We ran PBEsol on Ti4NiCu (space group P4/mmm) and found that its atomic volume is 14.5 Å3/atom.

We ran PET-OMat-S (machine-learned potential) on Y2NiAg (space group Amm2) and found that its atomic volume is 22.6 Å3/atom.

We ran r2SCAN on ordered In0.2Al0.8N (space group R-3m) (pressure: 4 GPa) and found that its atomic volume is 9.0 Å3/atom.

We ran LDA on Rh (space group I4/mmm) and found that its atomic volume is 13.6 Å3/atom. When Rh (Fm-3m) is measured, the volume is 13.75 Å³/atom (diffraction).